First-principles data

Compound	Space group	System	Functional	Result	expt.
FeCoNi2 intermetallic	R-3m	-1% (0001) biaxial strain	GGA-PBEsol	lattice parameter a 2.433 Å; lattice constant c 24.40 Å; density ρ 9.246 g/cm^3; average nearest-neighbor distance 2.433 Å; min. Ni–1NN distance 2.433 Å; distance from nickel to the furthest atom in its first coordination sphere 2.483 Å	-
P	Cmce	at 2 GPa	PBE+D3(BJ)	lattice parameter a 3.332 Å; cell length b 9.974 Å; density ρ 3.120 g/cm^3; average nearest-neighbor distance 2.224 Å	P (A17 orthorhombic, Cmce): a = 3.314, b = 10.48, c = 4.375 Å (300 K, high-pressure powder XRD, on the paper's own axes); P (black, orthorhombic, Cmce) at ambient pressure: density = 2.7 g/cm³
Sc2YAl3O9	Cmmm	-	GGA-PBE	lattice parameter a 5.204 Å; cell length b 15.70 Å; lattice constant c 3.676 Å; density ρ 4.463 g/cm^3; average nearest-neighbor distance 1.930 Å; min. Al–1NN distance 1.815 Å	-
lithium copper iron fluoride (LiCuFeF4)	P4122	-	PBE+U	lattice parameter a 6.508 Å; lattice constant c 8.748 Å	-
scandium vanadium carbide (ScVC2)	R-3m	-	GGA-PBE	lattice parameter a 3.069 Å; lattice constant c 15.41 Å; density ρ 4.752 g/cm^3; average nearest-neighbor distance 2.150 Å; min. V–1NN distance 2.108 Å; distance from vanadium to the furthest atom in its first coordination sphere 2.108 Å	-
Gd3In4Si	I4/mcm	-	PBE+U	lattice parameter a 8.367 Å; lattice constant c 11.71 Å	-
Ga2Al4As3Sb3	Cm	+0.75% (100) biaxial strain	GGA-PBEsol	lattice parameter a 18.01 Å; cell length b 4.218 Å; lattice constant c 8.448 Å; density ρ 4.456 g/cm^3; average nearest-neighbor distance 2.513 Å; min. Sb–1NN distance 2.611 Å	-
Eu2Ru3Ga5 intermetallic	Ibam	-	PBE+U	lattice parameter a 10.03 Å; cell length b 12.95 Å; lattice constant c 5.923 Å	-
stannite Cu2CdSnSe4	-	-0.5% (001) biaxial strain	GGA-PBEsol	lattice parameter a 5.773 Å; lattice constant c 11.47 Å; density ρ 5.855 g/cm^3; average nearest-neighbor distance 2.444 Å; min. Sn–1NN distance 2.587 Å; distance from tin to the furthest atom in its first coordination sphere 2.587 Å	unstrained Cu2CdSnSe4 (tetragonal, I-42m): a = 5.832 Å, density = 5.75 g/cm³ (experimental density)
Mo5B6	Cmmm	+2% biaxial strain in the (010) plane	GGA-PBEsol	lattice parameter a 3.127 Å; cell length b 21.96 Å; lattice constant c 3.195 Å; density ρ 8.244 g/cm^3; average nearest-neighbor distance 2.054 Å; min. Mo–1NN distance 2.284 Å	-
ErHfC4	Pmmm	+1% biaxial strain in the (010) plane	GGA-PBEsol	lattice parameter a 2.733 Å; cell length b 3.608 Å; lattice constant c 6.197 Å; density ρ 10.70 g/cm^3; average nearest-neighbor distance 1.895 Å; min. Hf–1NN distance 2.380 Å	-
Hf4TiC5	Immm	-	r²SCAN	lattice parameter a 3.241 Å; cell length b 4.585 Å; lattice constant c 16.19 Å; density ρ 11.35 g/cm^3; average nearest-neighbor distance 2.273 Å	-
iron chromium oxide (FeCrO4)	-	2D form, in-plane uniaxial ε = +3%, ⊥ shortest lattice translation	GGA-PBEsol	lattice parameter a 2.778 Å; cell length b 5.073 Å; average nearest-neighbor distance 1.877 Å; vertical height h between the lowest and highest atoms 1.886 Å; min. Fe–1NN distance 1.870 Å; distance from iron to the furthest atom in its first coordination sphere 1.923 Å	-
8H-SiC	-	uniaxially strained by -0.75% along [11-20]	GGA-PBE	lattice parameter a 3.093 Å; lattice constant c 20.25 Å; density ρ 3.188 g/cm^3; average nearest-neighbor distance 1.889 Å; min. Si–1NN distance 1.889 Å; distance from silicon to the furthest atom in its first coordination sphere 1.903 Å	unstrained SiC (8H, P63mc): a = 3.079, c = 20.147 Å; unstrained SiC (phase not stated): density = 3.16 g/cm³ (293 K, high purity)
ZrPtS2Se2	C2/m	-1% (100) biaxial strain	PBE+D3(BJ)	lattice parameter a 12.34 Å; cell length b 3.645 Å; lattice constant c 5.885 Å; density ρ 6.797 g/cm^3; average nearest-neighbor distance 2.491 Å; min. Se–1NN distance 2.553 Å	-
potassium titanium vanadium fluoride (KTi2VF10)	Fdd2	-	PBE+U	lattice parameter a 13.49 Å; cell length b 16.74 Å; lattice constant c 7.770 Å	-
bismuth rhodium chromium oxide (BiRh2CrO6)	R3	-	PBE+U	lattice parameter a 5.393 Å; lattice constant c 14.29 Å	-
CsYTi2O6	P4/mmm	-	GGA-PBE	lattice parameter a 3.997 Å; lattice constant c 7.812 Å; density ρ 5.503 g/cm^3; average nearest-neighbor distance 2.119 Å	-
In5Sb4Bi	Imm2	+1.5% (001) biaxial strain	GGA-PBEsol	lattice parameter a 4.728 Å; cell length b 23.55 Å; lattice constant c 6.423 Å; density ρ 5.900 g/cm^3; average nearest-neighbor distance 2.844 Å; min. In–1NN distance 2.835 Å	-
hafnium titanium oxide (HfTi3O8)	Pm	+1% (001) biaxial strain	GGA-PBEsol	lattice parameter a 6.094 Å; cell length b 3.827 Å; lattice constant c 9.025 Å; density ρ 3.551 g/cm^3; average nearest-neighbor distance 1.859 Å; min. Hf–1NN distance 1.924 Å	-
HfSiC2	P3m1	-0.5% (11-20) biaxial strain	GGA-PBE	lattice parameter a 3.323 Å; lattice constant c 10.98 Å; density ρ 7.261 g/cm^3; average nearest-neighbor distance 1.978 Å; min. C–1NN distance 1.853 Å; distance from carbon to the furthest atom in its first coordination sphere 2.226 Å	-
Ti3MoCN3	Amm2	-	GGA-PBEsol	lattice parameter a 2.995 Å; cell length b 5.998 Å; lattice constant c 8.517 Å; density ρ 6.373 g/cm^3; average nearest-neighbor distance 2.079 Å; min. Mo–1NN distance 2.069 Å	-
indium sulfide (InS)	C2/m	+3% (010) biaxial strain	PBE+D3(BJ)	lattice parameter a 12.02 Å; cell length b 3.899 Å; lattice constant c 4.370 Å; density ρ 5.100 g/cm^3; average nearest-neighbor distance 2.595 Å; min. In–1NN distance 2.595 Å	unstrained InS (orthorhombic, Pnnm): density = 5.2 g/cm³ (298 K)
Ga4N3Cl3	-	sheet, +2% uniaxial strain along a shortest lattice vector	LDA	lattice parameter a 3.291 Å; cell length b 15.95 Å; average nearest-neighbor distance 1.946 Å; vertical height h between the lowest and highest atoms 5.523 Å; min. Cl–1NN distance 2.108 Å; distance from chlorine to the furthest atom in its first coordination sphere 2.284 Å	-
CuPt-ordered Ga2PAs	-	-	GGA-PBE	lattice parameter a 3.980 Å; lattice constant c 19.51 Å; density ρ 4.568 g/cm^3; average nearest-neighbor distance 2.413 Å	-
PtSTe	P3m1	-	r2SCAN+D3(BJ)	lattice parameter a 3.824 Å; lattice constant c 4.926 Å; density ρ 9.441 g/cm^3; average nearest-neighbor distance 2.539 Å; min. S–1NN distance 2.498 Å; distance from sulfur to the furthest atom in its first coordination sphere 2.498 Å	-
scandium indium nitride (Sc3InN4)	R-3m	uniaxially strained by -0.75% along [1-100]	GGA-PBE	lattice parameter a 3.218 Å; lattice constant c 31.44 Å; density ρ 5.378 g/cm^3; average nearest-neighbor distance 2.255 Å; min. In–1NN distance 2.313 Å; distance from indium to the furthest atom in its first coordination sphere 2.330 Å	-
ZrMoS4	P2/m	-	rVV10	lattice parameter a 5.829 Å; cell length b 3.473 Å; lattice constant c 6.048 Å; density ρ 4.279 g/cm^3; average nearest-neighbor distance 2.494 Å; angle β between the conventional lattice vectors a and c 90.22 °	-
B2 HfRu	Pm-3m	-	r²SCAN	lattice parameter a 3.225 Å; density ρ 13.84 g/cm^3; average nearest-neighbor distance 2.793 Å	a = 3.225 Å (diffraction)
BiSbSeTe2	P21/m	+0.8% (010) biaxial strain	PBE+D3(BJ)	lattice parameter a 7.446 Å; cell length b 4.242 Å; lattice constant c 10.22 Å; density ρ 7.049 g/cm^3; average nearest-neighbor distance 2.903 Å; min. Sb–1NN distance 2.720 Å	-
Hf2IrAgSn2	R3m	-1.6% uniaxial strain along [1-100]	LDA	lattice parameter a 4.406 Å; lattice constant c 21.84 Å; density ρ 12.01 g/cm^3; average nearest-neighbor distance 2.666 Å; min. Sn–1NN distance 2.674 Å; distance from tin to the furthest atom in its first coordination sphere 3.123 Å	-
TaMoS2Se2	P3m1	-	PBE+D3(BJ)	lattice parameter a 3.290 Å; lattice constant c 12.32 Å; density ρ 7.178 g/cm^3; average nearest-neighbor distance 2.477 Å	-